First-principles data

compound, space group, case, functional, remark, result, experimental value
CaO3, Aea2, -, r²SCAN, -, fraction of the positive contribution to thermal expansion canceled by modes with negative Grüneisen parameters at 300 K (r2SCAN) 2 %; mean linear thermal expansion coefficient at 300 K within the full quasi-harmonic approximation (r2SCAN) 14.0 ppm/°C; Young's modulus × (r2SCAN average linear CTE at 300 K)² 13.5 J/(m³ K²), -
ordered Mg0.75Zn0.25Te, P-43m, -, evGW0, -, calculated band gap 3.59 eV, -
CdAl4O7, C2/c, -, HSE, -, formation enthalpy -2.80 eV per atom, -
Cu2ZnSnTe2S2, C2, -, HSE, -, calculated band gap 0.84 eV, -
BeGeAsP, Cc, -, HSE, -, calculated band gap 1.39 eV, -
ordered Mg0.2Cd0.8Se, I-4, -, Boltzmann equation in r2SCAN+rVV10, -, "r2SCAN BTE coherent share of κ_lat at 300 K 2.55 %; lattice thermal conductivity anisotropy κ_max/κ_min at 300 K (dispersion-corrected r2SCAN) 1.19; lowest directional κL at 300 K (r2SCAN+vdW) 3.78 W/m·K; r2SCAN+vdW average phonon linewidth-to-frequency ratio at 300 K 2.1 %; κl,avg (300 K, phonon BTE, r2SCAN) 4.26 W/m·K", -
Ca3LaTe4, Pm-3m, -, "r2SCAN, from the optical spectrum", -, free-carrier plasma frequency ωp 2.88 eV, -
Mg2GaAsN4, Pmn2_1, "temperature: 300, mass of: As, mass: 31.0", "Boltzmann equation in r2SCAN, with As's mass set to 31", -, "average lattice thermal conductivity at 300 K (BTE, r2SCAN) with the atomic mass of one element changed 50.76 W/m·K; r2SCAN Boltzmann-transport lattice thermal conductivity κl along the best-conducting direction at 300 K after mass substitution on one element 56.76 W/m·K; lattice thermal conductivity along the least conductive direction at 300 K (BTE, r2SCAN, one element's atomic mass modified) 39.30 W/m·K; lattice thermal conductivity anisotropy κ_max/κ_min at 300 K with one element's mass changed (BTE, r2SCAN) 1.44; r2SCAN BTE isotope-pure κph at T = 300 K, averaged over directions, with one element assigned a different mass 53.04 W/m·K; average phonon linewidth-to-frequency ratio at 300 K from the r2SCAN Boltzmann transport equation with the mass of one element modified 0.46 %", -
Sc4PtGa3, Im-3m, (3 2 1) face, r²SCAN, -, surface energy 1.25 J m-2, -
Cr8Ru, I4/mmm, -, r²SCAN, -, net spin moment 0.00 μ_B/atom, -
HoTiGe, P4/nmm, -, r²SCAN, -, volumetric mass density 7.64 g cm⁻³; Fermi-level density of states 0.38 per eV per atom, -
Cd2ZnSe2S, Cmc2_1, -, r2SCAN+rVV10, -, bulk modulus 62 GPa, -
La2SnO5, Pnma, -, r²SCAN, -, volumetric mass density 6.39 g cm⁻³; E_hull (compound itself excluded from the hull) 54 meV per atom; cohesive energy of the solid 6.20 eV per atom, -
BeGeN2, Pna2_1, -, strained cells' stresses (r2SCAN), -, longitudinal modulus used as AMSET input 418 GPa, -
ZrFeSi, Pnma, -, r²SCAN, -, formation enthalpy -0.70 eV per atom, -
MgCd2Te3, Cc, "temperature: 300, grain: 20, mass of: Mg, mass: 112.4", "Boltzmann equation in r2SCAN+rVV10, with Mg's mass set to 112.4", -, "average lattice thermal conductivity at 300 K (BTE, r2SCAN) with the atomic mass of one element changed 4.39 W/m·K; r2SCAN Boltzmann-transport lattice thermal conductivity κl along the best-conducting direction at 300 K after mass substitution on one element 4.64 W/m·K; lattice thermal conductivity along the least conductive direction at 300 K (BTE, r2SCAN, one element's atomic mass modified) 4.24 W/m·K; lattice thermal conductivity anisotropy κ_max/κ_min at 300 K with one element's mass changed (BTE, r2SCAN) 1.09; r2SCAN BTE isotope-pure κph at T = 300 K, averaged over directions, with one element assigned a different mass 4.44 W/m·K; average phonon linewidth-to-frequency ratio at 300 K from the r2SCAN Boltzmann transport equation with the mass of one element modified 2.20 %", -
Zr3O3N2, Cmcm, (1 1 0) face, r2SCAN+rVV10, -, valence band maximum below the vacuum level 5.58 eV, -
Sr4PtCu3, Pmm2, -, r²SCAN, -, formation enthalpy -0.29 eV per atom, -
YSb3Te6, R3m, -, optB86b-vdW, -, volume per atom 32.8 Å3/atom, -
Zr3AuO, Cmcm, -, r²SCAN, "without scattering by electrons; metallic, and in good metals electrons carry most of the heat; the lattice part leaves out scattering by electrons, so may be too high", "κ_lat along the a axis at 300 K from the phonon Boltzmann equation in r2SCAN 5.30 W/m·K; lattice thermal conductivity along the b axis at 300 K (BTE, r2SCAN) 3.55 W/m·K; lattice thermal conductivity along the c axis at 300 K (BTE, r2SCAN) 4.12 W/m·K; average LTC at 300 K excluding isotope scattering, from r2SCAN Boltzmann transport calculations 4.37 W/m·K; largest eigenvalue of κ_lat (r2SCAN, phonon BTE, T = 300 K) 5.30 W/m·K", -
Ag2CuAsSe4, I-4, temperature: 300, Boltzmann equation in the hybrid HSE06, -, average phonon linewidth as a percentage of frequency at 300 K from a BTE calculation at the HSE06 level 9.40 %, -
Zn4OTe3, P-43m, -, HSE, -, net spin moment 0.00 μ_B/atom, -
In3Si23, Pm-3n, -, "r2SCAN, for the best-conducting or the mean polarisation", above a zero of ε1 at 1.05 eV that is too damped to count, lowest plasmon energy for the most conductive or the average polarisation 15.54 eV, -
tetragonal lanthanum oxyfluoride, P4/nmm, (1 0 3) face, r²SCAN, -, surface energy 0.82 J m-2, -
wurtzite AlN, P63mc, -, G₀W₀@r2SCAN, -, G0W0 Fermi surface complexity factor for holes 2.4; minimum directional hole effective mass (G₀W₀) 0.39 mₑ; G0W0 hole effective mass along the heaviest direction 3.54 mₑ; assured hole Fermi-surface complexity factor Nv*K* at the G₀W₀ level 2.4; assured hole density-of-states effective mass (G0W0) 1.70 mₑ, -
CaPd2O4, I4_1/a, (1 0 1) face, r²SCAN, -, surface energy 1.23 J m-2, -
Tm2MgTiO6, P21/c, -, r2SCAN+rVV10, -, volumetric mass density 7.75 g cm⁻³; E_hull (compound itself excluded from the hull) -16 meV per atom, -
ordered Hf0.75Zr0.25N, R-3m, (01-18) face, r²SCAN, -, surface energy 1.63 J m-2, -
zinc-blende HgSe, F-43m, -, GGA-PBEsol, -, volume per atom 28.8 Å3/atom, volume = 27.98 Å³/atom (diffraction)
TiSnSb, Fddd, -, GGA-PBEsol, -, net spin moment 0.00 μ_B/atom, -
La2MgGeO6, P2_1/c, temperature: 300, HSE, -, c-axis κl at T = 300 K obtained by solving the BTE at the HSE06 level 3.76 W/m·K, -
DyCuSn2, P4/nmm, -, r²SCAN, -, volumetric mass density 8.68 g cm⁻³; E_hull (compound itself excluded from the hull) 28 meV per atom; Fermi-level density of states 0.41 per eV per atom, -